According to HSE06, Ru-site Li in CsCl-type RuSi (1 in 16) (remark: doubtful: it includes the strain energy of another functional's geometry) has a substitution energy of 2.4 eV.

At the HSE06 level, the (100) face of RbLi₂F₃ (Immm) (7.7 Å film) shows a surface energy of 0.4 J/m².

At the r2SCAN level, a thin film exposing the (0001) face of MoRu₂ (about 13 Å thick) shows a density of states within about 0.2 eV of the Fermi level of 0.951 states/eV per atom.

At the BLYP level, Zr-site Ta in ZrPdNiSn (F4̄3m) (1 in 8) (remark: doubtful: it includes the strain energy of another functional's geometry) shows a substitution energy of 1.5 eV.

Measurements on bulk TiAs (P63/mmc) find a band gap of 0 eV (metallic, no gap). According to HSE06, the (001) surface of TiAs (P213) (12.5 Å film) has a theoretical band gap of 0.0 eV.

Experimentally, AgBr (Fm-3m) has an electron affinity of 3.5 eV (p-type). At the r2SCAN level, the (110) surface of rock-salt AgBr (Fm-3m) (14.0 Å film) shows an electron affinity of 4.4 eV.

At the r2SCAN level, Nb₁₀LiGa₇ (Cm) (far pair) (remark: doubtful: the cells may differ in a second way, such as a distortion that only some of them made, so their differences needn't come from the stated change) shows an interaction energy of the pair (negative for attraction) of -1.051 eV.

At the PET-MAD-S 1.6 (machine-learned potential) level, Pb3GeSi14C2 (Pm) shows a transverse speed of sound in a polycrystal of 3.114 km/s and an elastic Debye temperature of 374.6 K.

According to mTASK, Sn-site In in Ta₂Fe₃Sn (P6₃/mmc) (1 in 6) has a largest spin moment on one atom of 2.704 μB.

At the HSE06 level, the (010) surface of CaBiO3 (P21/c) (9.0 Å film) shows a theoretical band gap of 2.0 eV.

According to SevenNet-0 (machine-learned potential), a neutral Zr vacancy in ZrMoSeTe₃ (P3m1) (24-atom cell, from the pure elements) (remark: doubtful: it includes the strain energy of another functional's geometry) has a defect formation energy of 3.4 eV.

According to PBEsol, the (010) face of CdZnSeTe (Cc) (8.6 Å film) has a surface energy of 0.3 J/m².

At the HSE06 level, the (010) face of TaNbMoP₃ (Amm2) (6.5 Å film) (remark: doubtful: the cells may differ in a second way, such as a distortion that only some of them made, so their differences needn't come from the stated change) shows a work function of 4.3 eV.

According to r2SCAN+rVV10, Mo-site Ge in fergusonite CaMoO₄ (1 in 4) has a substitution energy of 6.3 eV.

At the BEEF-vdW level, Pt₂CuAl (P4/mmm) shows a density of states within about 0.4 eV of the Fermi level of 0.222 states/eV per atom.

According to PBEsol, Ni2AgIn2 (P3m1) has a bulk modulus of 117 GPa.

At the r2SCAN level, the (100) face of CuSbSe (Pmn2₁) (3.8 Å film) shows a surface energy of 0.4 J/m².

At the PBEsol level, a neutral As vacancy (next to 6 Nb) in TaNb₇As₂P₆ (Cm) (32-atom cell) shows a density of states within about 0.4 eV of the Fermi level of 0.373 states/eV per atom.

At the MS0 level, TiAuTl (F4̄3m) shows a theoretical band gap of 0.4 eV.

At the HSE06 level, the (100) face of CrBO₄ (I4̄) (4.6 Å film) shows a surface energy of 0.5 J/m².

According to r2SCAN, neutral antisite Ge on the Si sublattice (site 3 of 5) in Sn₂Si₅C₂Ge₅ (P1) (28-atom cell) has a mean outward shift of the defect site's first shell of neighbours of 0.063 Å and a largest shift of a host atom of 0.063 Å.

According to PBEsol, BaMg₆Zn₄ (P6̄m2) has a density of states within about 0.4 eV of the Fermi level of 0.412 states/eV per atom.

Measurements on undoped MgSiP2 (chalcopyrite, I-42d) find a band gap of 2.34 eV (UV-vis-NIR transmittance). At the evGW@r2SCAN level, Si-site Ru in chalcopyrite MgSiP₂ (1 in 10) shows a theoretical widest gap near the Fermi level of 0.975 eV and a theoretical gap between filled and empty levels of 0.975 eV.

At the AM05 level, the (112̄0) face of PbCdSTe (R3m) (6.3 Å film) shows a theoretical smallest direct gap of 2.060 eV.

At the MACE-MPA-0 (machine-learned potential) level, Mo₂Pt₄Ni₃ (C2/m) shows an elastic Debye temperature of 368.2 K.

As measured, MgY2Cu2 (P4/mbm) has a = 7.627, c = 3.741 Å (X-ray diffraction). At the r2SCAN level, MgY₂Cu₂ (P4/mbm) shows a lattice constant a of 7.669 Å and a lattice constant c of 3.665 Å.

According to r2SCAN+D3(BJ), TaNb₂Mo₂Si₁₀ (Fmmm) has a theoretical band gap of 0.0 eV.

At the r2SCAN level, a neutral O interstitial in body-centered cubic Sr (32-atom cell) shows a density of states within about 0.4 eV of the Fermi level of 1.366 states/eV per atom.

According to PBEsol, Ta-site Nb in Ti₃TaIn₂C₂ (P3m1) (1 in 4) has a substitution energy of 0.0 eV.

According to r2SCAN, the (100) surface of CaPtSiGe2 (I4mm) (17.4 Å film) has a mean distance to the nearest neighbour of 2.568 Å, a distance between the film's outermost nuclei of 15.64 Å and a shortest distance between two atoms of 2.326 Å.

At the vdW-DF-cx level, In substituting for Ti (site 2 of 2) in La4Ti3O12 (R-3) (1 in 6) shows a net spin moment of the cell of 1 μB and a largest spin moment on one atom of 0.249 μB.

At the SevenNet-0 (machine-learned potential) level, the (110) face of Sc₄FeAl₃ (P4/mmm) (9.1 Å film) shows a surface energy of 1.2 J/m².